Computed values

rutile TiO2 (P42/mnm), (101) surface, 9.9 Å film by DFT (r2SCAN) → electron affinity 4.5 eV; vs observed: TiO2 (rutile, P42/mnm): electron affinity = 4 eV (single crystal, derived from Au barrier height, assuming effective mass 9 m0, Au Schottky barrier)
CsScF4 (I-4m2), (100) surface, 12.2 Å film by optB88-vdW (remark: doubtful: it includes the strain energy of another functional's geometry) → surface energy 0.1 J/m²
(1 1 0)-oriented CsCl-type MgAu surface, t_film = 20.8 Å by DFT-PBE → density of states within about 0.2 eV of the Fermi level 0.302 states/eV per atom
SnPtS4 (P-3m1), As substituting for S (next to 3 Pt), 1 in 16 by r2SCAN+rVV10 → net spin moment of the cell 0.938 μB, largest spin moment on one atom 0.174 μB
MnP-type NiSi by RPBE → density of states within about 0.2 eV of the Fermi level 0.261 states/eV per atom
rhombohedral ordered Ga0.2Al0.8P0.4Sb0.6 (R3m) by DFT-PBEsol → formation energy -0.2 eV per atom
In2BP2As (I-4m2), neutral In-on-As antisite, 30-atom cell by DFT-PBEsol (remark: doubtful) → density of states within about 0.4 eV of the Fermi level 0.233 states/eV per atom
orthorhombic Ag3Zn3Ge2 (Pmm2), neutral zinc monovacancy (site 2 of 2), supercell size: 32 atoms, reference: pure elements by DFT (r2SCAN) (remark: doubtful: it includes the strain energy of another functional's geometry) → formation energy 0.0 eV
CaCdF4 (R-3m) by HSE06@PBE → calculated widest gap near the Fermi level 6.489 eV, calculated gap between filled and empty levels 6.489 eV
orthorhombic WMo2Si6 (C222) by PET-OMAD-S+D3(BJ) (machine-learned potential) → formation energy -0.6 eV per atom
tetragonal ordered MgS0.5Se0.5 (P-4m2), arsenic replacing selenium, 1 out of 8 by B3LYP → calculated widest gap near the Fermi level 2.555 eV, calculated gap between filled and empty levels 0.000 eV, net spin moment of the cell 1 μB, largest spin moment on one atom 0.327 μB
Sr2Cu6P5 (Fmmm), As substituting for P (site 3 of 3), 1 in 10 by DFT-PBE → density of states within about 0.4 eV of the Fermi level 0.232 states/eV per atom
GaAs (P3m1) by HSE03 → calculated widest gap near the Fermi level 0.855 eV, calculated gap between filled and empty levels 0.855 eV; vs observed: GaAs (zincblende, F-43m): band gap = 1.42 eV (300 K, spectroscopic ellipsometry)
rhombohedral ordered InTe0.5Se0.5 (R3m), sheet, 1-layer by PBE+D3(BJ) → formation energy -0.3 eV per atom
(0001)-oriented hexagonal LaCl3 surface, t_film = 4.3 Å by hybrid DFT (HSE06) → calculated smallest direct gap 6.677 eV; vs observed: bulk LaCl3 (P63/m): optical gap = 6.53 eV (10 K, luminescence excitation spectrum)
rhombohedral ScSbSe2Te (R3m), sheet, 1-layer by PBE+D3(BJ) → calculated band gap 0.6 eV
orthorhombic ordered Sn0.25Ge0.25Si0.5O2 (Immm), tantalum replacing tin, 1 out of 4 by DFT-PBEsol → lattice constant a 5.770 Å, lattice constant b 6.145 Å, lattice constant c 6.312 Å, mean distance from the doped site to its 6 nearest neighbours 1.988 Å, change in volume per atom 0.195 %
monoclinic CoAl7 (C2/m) by PET-OMat-S (machine-learned potential) → formation energy -0.1 eV per atom
trigonal Ti3CN2 (P-3m1) by SevenNet-0 (machine-learned potential) → lowest optical phonon at the zone centre (negative if imaginary) 140.8 cm⁻¹
(1 0 0)-oriented orthorhombic MnCoF4 surface (Cmmm), t_film = 6.7 Å by DFT (r2SCAN) (remark: not the ground state) → magnetic moment 1.3 μB per atom
Ga2AsSb (P3m1) by DFT (LDA) → calculated band gap 0.0 eV; vs observed: GaAs0.5Sb0.5 (alloy, F-43m): band gap = 0.81 eV
trigonal In2GaAsSb2 (P3m1) by DFT-PBE → volume 32 Å³ per atom
(1 1 0)-oriented zinc-blende ZnS surface, t_film = 15.1 Å by DFT-PBEsol → mean distance to the nearest neighbour 2.289 Å, distance between the film's outermost nuclei 13.57 Å, shortest distance between two atoms 2.245 Å
MoO3-II, sheet, 3-layer-thick film by rVV10 → electron affinity 6.7 eV; vs observed: MoO3 (Pnma): electron affinity = 6.4 eV
hexagonal Sc2In (P63/mmc), neutral scandium monovacancy (11-fold site), supercell of 36 atoms by DFT-PBE → density of states within about 0.4 eV of the Fermi level 1.102 states/eV per atom
rhombohedral ScGaAl2O6 (R3), neutral oxygen monovacancy (site 2 of 2), supercell of 40 atoms by DFT-PBEsol → calculated widest gap near the Fermi level 2.222 eV, calculated gap between filled and empty levels 1.997 eV
monoclinic Bi3SbTe6 (Cm) by GLLB-SC → calculated smallest direct gap 0.432 eV
orthorhombic InGaAlAs3 (Imm2), selenium replacing arsenic (next to 2 Al and 2 In), x_Se = 16.7% by DFT-PBEsol → calculated gap between filled and empty levels 0.000 eV
(0 1 0)-oriented monoclinic ordered Ag2Se0.5Te0.5 surface (Pc), t_film = 8.7 Å by HSE06@PBE → electron affinity 4.2 eV
corundum-type In2S3 by DFT-PBEsol → bulk modulus 80 GPa; vs observed: In2S3 (I41/amd): bulk modulus = 63 GPa (powder, high-pressure X-ray diffraction)
trigonal TiCr3Fe4S8 (P-3m1) by SevenNet-l3i5 (machine-learned potential) (remark: not the ground state; doubtful: it relaxed to a cell whose proportions differ from the given one's by over 8%) → volume 13 Å³ per atom
(0 0 1)-oriented monoclinic Mn2Fe3 surface (C2/m), t_film = 8.8 Å by DFT-PBEsol → mean distance to the nearest neighbour 2.390 Å, distance between the film's outermost nuclei 8.014 Å, shortest distance between two atoms 2.361 Å